With PBE, we obtain for Ge3SiO8 in P2 (+4.5% uniaxial strain along [100]) a static dielectric constant of 16.
Experimentally, Si (Fd-3m) at ambient pressure has a volume of 20.02 Å³/atom (diffraction). With LDA, we obtain for diamond cubic silicon (at 1.5 GPa) a volume of 19 Å³ per atom.
Calculations on cubic Laves phase Au2Pb ((001) in-plane biaxial strain of -1.6%) with PBEsol (remark: doubtful: the k-mesh, or the interpolation on it, may be too coarse; without LO-TO splitting) yield a highest zone-center phonon frequency of 193 cm⁻¹.
With LDA, we obtain for B2 RuZr in Pm-3m ((001) in-plane biaxial strain of +2.4%) a density of states within about 0.2 eV of the Fermi level of 0.353 states/eV per atom, a mean Fermi velocity of 6.324 10⁵ m/s, an energy relative to the unstrained cell of 23.09 meV/atom and a mean in-plane stress, positive in tension of 9.340 GPa.
Calculations on silicon dioxide in I-4m2 ((100) in-plane biaxial strain of +1.5%) with PBEsol yield an energy relative to the unstrained cell of 3.181 meV/atom and a mean in-plane stress, positive in tension of 1.775 GPa.
With LDA, we obtain for rutile WO2 in P42/mnm (+1.2% biaxial strain in the (001) plane) (remark: doubtful) a density of states within about 0.2 eV of the Fermi level of 0.231 states/eV per atom.
Calculations on PtMg2 in Fm-3m with PBE yield a lowest optical phonon at the zone centre (negative if imaginary) of 192.8 cm⁻¹.
Calculations on a 2D sheet of BiSbSe2Te with PET-OMat-S (machine-learned potential) yield a lowest optical phonon at the zone centre (negative if imaginary) of 43.35 cm⁻¹.
With PW91, we obtain for LaTaCl8 in P2 a calculated band gap of 2.1 eV.
With r2SCAN, we obtain for InSn in Cmme ((100) in-plane biaxial strain of -4.5%) (remark: doubtful: the k-mesh, or the interpolation on it, may be too coarse) a density of states within about 0.2 eV of the Fermi level of 0.531 states/eV per atom and a mean Fermi velocity of 9.881 10⁵ m/s.
With PBEsol, we obtain for L12 Pt3Ag in Pm-3m (remark: without LO-TO splitting) a highest zone-center phonon frequency of 205 cm⁻¹.
Calculations on Co3Pd in Imm2 (spins alternating (100) planes) with PBE yield a density of 9.615 g/cm³ and a mean distance to the nearest neighbour of 2.500 Å.
With GW (G0W0@PBE), we obtain for T2-Al2C2Mg ((0001) in-plane biaxial strain of +1.2%) a calculated band gap of 2.3 eV.
With PBEsol, we obtain for PdSi2Ti in P21/m ((100) in-plane biaxial strain of +2.4%) a density of states within about 0.2 eV of the Fermi level of 0.345 states/eV per atom, an energy relative to the unstrained cell of 8.655 meV/atom and a mean in-plane stress, positive in tension of 3.931 GPa.
Calculations on IrPtSi4Ti2 in Pm ([010], [100] shear strain component = +2.25%) with r2SCAN+D3(BJ)-ATM yield a calculated band gap of 0.0 eV.
With PBE, we obtain for MoN3TiV in P3m1 (at 4.5 GPa) a calculated band gap of 0.0 eV.